crystal & symmetry & system & functional & remark & calculated band gap [eV] & observed \\
\hline
alpha-magnesium sulphate & - & at 2.5 GPa & r²SCAN50 & - & 11.77 & - \\
tungstenite (tungsten disulphide) & P6$_3$/mmc, #194 & ε_[11$\bar{2}$0] = +1.5%, uniaxial & rev-vdW-DF2 & - & 0.95 & unstrained WS2 (2H, P63/mmc): band gap 1.3 eV (bulk) \\
cubic CoMnCrSi & F$\bar{4}$3m, #216 & - & DFT-HSE06 & doubtful & 0.00 & - \\
monoclinic zirconium trisulfide (ZrS$_3$) & P2$_1$/m, #11 & ε_[010] = -3%, uniaxial & GFN1-xTB (tight binding) & doubtful: it relaxed to a cell whose proportions differ from the given one's by over 8% & 0.99 & unstrained ZrS3 (P21/m): band gap 1.91 eV \\
tetragonal TlAlGa$_4$Ni$_6$ & I4/mmm, #139 & - & DFT-PBEsol & - & 0.00 & - \\
γ'-molybdenum monocarbide & - & - & DFT (LDA) & - & 0.00 & MoC (NaCl type, Fm-3m): band gap 0 eV (a metal, no gap) \\
cubic RuV$_3$N & Pm$\bar{3}$m, #221 & - & GAM & - & 0.00 & - \\
hexagonal SnGaZr$_4$C$_2$ & P$\bar{6}$m2, #187 & - & DFT-HSE06 & - & 0.00 & - \\
monoclinic silicon dioxide (SiO$_2$) & C2, #5 & ε_[100] = +1.5%, uniaxial & PBE0 & - & 8.29 & unstrained SiO2 (amorphous, fused silica): band gap 9.0 eV (298 K) \\
Sr2Ge & Fm-3m & -1.5% uniaxial strain along [111], other dimensions held & DFT-r2SCAN & - & 0.51 & - \\
orthorhombic GaBNAs & Pmc2$_1$, #26 & - & DFT-PBEsol & - & 0.00 & - \\
orthorhombic SrSiN$_2$ & Cmce, #64 & in the BaSiN$_2$ lattice & r²SCAN0 & - & 4.33 & unstrained SrSiN2 (P21/c): band gap 4.2 eV (powder, diffuse reflectance) \\
tetragonal PtCaN & P4$_2$/mmc, #131 & +1.5% isotropic strain within the (110) plane & DFT-PBEsol & - & 0.00 & - \\
hexagonal Zr$_3$TaC$_2$N$_2$ & P$\bar{6}$m2, #187 & in the TaNb$_3$C$_2$N$_2$ lattice & DFT (LDA) & - & 0.00 & - \\
In4Se3S3 & Cm & - & HSE06+D3(BJ) & - & 1.42 & - \\
orthorhombic ordered RbKSe$_{0.5}$S$_{0.5}$ & Pmn2$_1$, #31 & - & DFT-HSE06 & - & 3.00 & - \\